Computed values

cubic RbCdCl3 (Pm-3m) by r2SCAN+rVV10 => shear modulus (VRH average) 16.78 GPa, E_Hill 43.95 GPa, C11 71.91 GPa, C12 21.80 GPa, C44 12.76 GPa
CuPbAlAs₂ (Pmmm, orthorhombic) by SCAN => mean density of states in a window of roughly ±0.2 eV centred on EF 0.341 states/eV per atom
ordered Ge₀.₁₂₅Sn₀.₈₇₅ (P-43m, cubic), -1.6% [110] uniaxial strain by GFN1-xTB (tight binding) => cell volume per atom 32 Å³ per atom
In₂Al₅P₇ (I-4m2, tetragonal), lattice fixed to that of In₂Al₅As₇ by PBE+D3 => theoretical bandgap energy 1.4 eV
VNiSi (F-43m) by revPBE => net magnetic moment μ 0.3 μB per atom
TaNbO5 (Pm), +1% uniaxial strain along [001] by PBE => mh* (harmonic average over directions) 1.920 m_e
GaTe, sheet by PBEsol (remark: without LO-TO splitting) => highest-frequency Γ mode without LO–TO splitting 283 1/cm
WMoSe₂Te₂ (P3m1, trigonal) by rev-vdW-DF2 => a-axis lattice constant 3.418 Å, cell length c 13.59 Å, crystallographic density Dx 8.369 g cm⁻³, mean nearest-neighbour (NN) spacing 2.613 Å, shortest Se–neighbor distance in the first coordination shell 2.556 Å, longest Se–neighbour distance in the first coordination sphere 2.562 Å
Cr₃Fe₃Ge₂ (Amm2, orthorhombic), sheared by +3% between the [100] and [010] axes by PBEsol => mean nearest-neighbour (NN) spacing 2.470 Å, shortest Cr–neighbor distance in the first coordination shell 2.445 Å, longest Cr–neighbour distance in the first coordination sphere 2.667 Å
V₆CN₂ (P312, trigonal) by PBE (remark: doubtful: it includes the strain energy of another functional's geometry) => formation energy -0.8 eV/atom
NiH (Fm-3m, cubic) by AM05 => cell volume per atom 6 Å³ per atom
Re2S3Se (P-6m2) by rev-vdW-DF2 => cell volume per atom 18 Å³ per atom
CsGaF₄ (I-4m2, tetragonal) by PBEsol (remark: doubtful) => a-axis lattice constant 7.734 Å, cell length c 3.948 Å, mean nearest-neighbour (NN) spacing 1.997 Å
BiSbS₃, sheet by PBEsol => lowest ω_opt(Γ) (< 0 if imaginary) 48.39 1/cm
MgTaNbO₆ (P-42₁m, tetragonal), -1.6% [001] uniaxial strain by MACE-MPA-0 (machine-learned potential) => E_strain 3.049 meV per atom, applied uniaxial stress (σ > 0 for tension) -5.201 GPa
wurtzite MgTe (P6₃mc, hexagonal), P = 1 GPa by HSE06@PBE => theoretical bandgap energy 3.4 eV; vs lab value: MgTe (β, wurtzite, P63mc) at ambient pressure: band gap = 3.49 eV (direct)
SnO₂ (R32, rhombohedral) by PBEsol => theoretical bandgap energy 2.0 eV; vs lab value: SnO2 (P42/mnm): band gap = 3.6 eV (n-type)
4H-SiC (P63mc) by PET-OMat-S (machine-learned potential) => cell volume per atom 10 Å³ per atom; vs lab value: SiC (R3m): volume = 10.33 Å³/atom (diffraction)
Al₃P₂As (Pmm2, orthorhombic), sheared by +1.2% between the [001] and [100] axes by GFN1-xTB (tight binding) => E_strain 0.441 meV per atom, τ_shear 0.549 GPa
ScTaO₄ (P-4m2, tetragonal) by PBE => cell volume per atom 11 Å³ per atom
Mg₃ZnSi₂O₈ (R-3m, rhombohedral) by PBE => formation energy -2.6 eV/atom
HgPtF6 (R-3m), on the lattice of PbPtF6 by PBEsol => mean nearest-neighbour (NN) spacing 2.034 Å, mean distance between the mercury site and the 12 closest atoms 2.713 Å
ScInGa2O6 (P-3m1) by revTPSS => CBM effective mass 0.29 m_e
CuF₂, sheet, both in-plane lattice constants changed by +2.4% by PBEsol+U => ionization potential (IP) 8.7 eV